DFT results

Formula, Functional, Volume [Å3/atom], experiment
thortveitite-type In2Si2O7, TM, 12, "volume = 11.89 Å³/atom (300 K, diffraction)"